Calculated properties

LDA run on Sn₂GeC (Pm, #6) finished: volume per atom = 20 Å³/atom
PET-MAD-S 1.6 (machine-learned potential) run on Mo3C2 (P63/mmc) finished: volume per atom = 12 Å³/atom
PET-MAD-S 1.6 (machine-learned potential) run on Ta₅Ge₃ (I4/mcm, #140), (001) in-plane biaxial strain of +2.4% finished: volume per atom = 17 Å³/atom
GFN1-xTB (tight binding) run on Ga₂InP₂As (Imm2, #44), uniaxially strained by -1.6% along [100] finished: volume per atom = 23 Å³/atom
PET-OMAD-S (machine-learned potential) run on Sc₃In₃GaN₇ (R3m, #160), (0001) in-plane biaxial strain of +0.75% finished: volume per atom = 12 Å³/atom
PET-OMat-S (machine-learned potential) run on PtCuAl (I4mm, #107) finished: volume per atom = 14 Å³/atom
GFN1-xTB (tight binding) run on Co3Ni2Si10 (R-3m) finished: volume per atom = 14 Å³/atom
rev-vdW-DF2 run on double perovskite Sr₂GaTaO₆ (Fm3̄m, #225) finished: volume per atom = 12 Å³/atom [experimental value: Sr2GaTaO6 (I4/m): volume 12.27 Å³/atom (298 K, diffraction)]
MACE-MPA-0 (machine-learned potential) run on KLi₂AuO₂ (I4mm, #107) finished: volume per atom = 15 Å³/atom
LDA run on FeNi (Pm-3m) finished: volume per atom = 11 Å³/atom [experimental value: FeNi (P4/mmm): volume 11.49 Å³/atom (diffraction)]
SevenNet-0 (machine-learned potential) run on LaH2F (P6/mmm) finished: volume per atom = 18 Å³/atom
PBE run on Rb₂MnS₂ (Ibam, #72) finished: volume per atom = 31 Å³/atom [experimental value: volume 29.44 Å³/atom (diffraction)]
BLYP run on cubic V₃Si, external pressure of 12 GPa finished: volume per atom = 13 Å³/atom [experimental value: V3Si (Pm-3n) at ambient pressure: volume 13.30 Å³/atom (diffraction)]
PET-OMAD-S (machine-learned potential) run on Au3Bi3In2Sn (P3m1), +1% biaxial strain in the (0001) plane finished: volume per atom = 26 Å³/atom
PET-OMAD-S (machine-learned potential) run on NiAs-type MoN (P63/mmc), -1.5% uniaxial strain along [1-100] finished: volume per atom = 10 Å³/atom [experimental value: unstrained MoN (P63mc): volume 10.01 Å³/atom (diffraction)]
LDA run on Mo₃VS₇Se (P3m1, #156), (0001) in-plane biaxial strain of -1.5% (remark: doubtful) finished: volume per atom = 17 Å³/atom
PET-OMat-S (machine-learned potential) run on GeBiGaTe4 (I-4m2) finished: volume per atom = 32 Å³/atom
PET-MAD-S 1.6 (machine-learned potential) run on Cd2SeTe (P3m1) finished: volume per atom = 32 Å³/atom
PBEsol run on TiBiRu2O6 (R3) finished: volume per atom = 12 Å³/atom
PET-MAD-S 1.6 (machine-learned potential) run on InGaAl₂N₄ (P4̄m2, #115) finished: volume per atom = 12 Å³/atom
PBE run on TiNb3Al2C2 (P-3m1), -2% biaxial strain in the (0001) plane finished: volume per atom = 14 Å³/atom
MACE-MPA-0 (machine-learned potential) run on NaH (Fm-3m) finished: volume per atom = 14 Å³/atom [experimental value: volume 14.53 Å³/atom (diffraction)]
vdW-DF-cx run on AlCl₃ (Pm3̄m, #221) finished: volume per atom = 25 Å³/atom [experimental value: AlCl3 (C2/m): volume 22.09 Å³/atom (diffraction)]
SevenNet-l3i5+D3(BJ) (machine-learned potential) run on Ga₂SeS (P6₃mc, #186), uniaxially strained by -1% along [11̄00] finished: volume per atom = 23 Å³/atom
MACE-MPA-0+D3(BJ) (machine-learned potential) run on Sc4AlN5 (R-3m) finished: volume per atom = 11 Å³/atom
PET-OMat-S (machine-learned potential) run on In₃AlP₄ (I2₁2₁2₁, #24) finished: volume per atom = 25 Å³/atom
r2SCAN run on NbTiS₄ (Pmn2₁, #31) finished: volume per atom = 19 Å³/atom
GFN1-xTB (tight binding) run on InAlP₂ (P4̄m2, #115) finished: volume per atom = 24 Å³/atom
PBE run on Na2Bi2SO3 (Imm2), at 1 GPa finished: volume per atom = 20 Å³/atom
rev-vdW-DF2 run on SrCuP (P6₃/mmc, #194) finished: volume per atom = 21 Å³/atom
PBEsol run on Al₂SeS (Pmn2₁, #31), uniaxially strained by +1.6% along [100] finished: volume per atom = 24 Å³/atom
PET-OMat-S (machine-learned potential) run on Hf₂Ti₃B₂C₃ (Cm, #8), (010) in-plane biaxial strain of +1% finished: volume per atom = 12 Å³/atom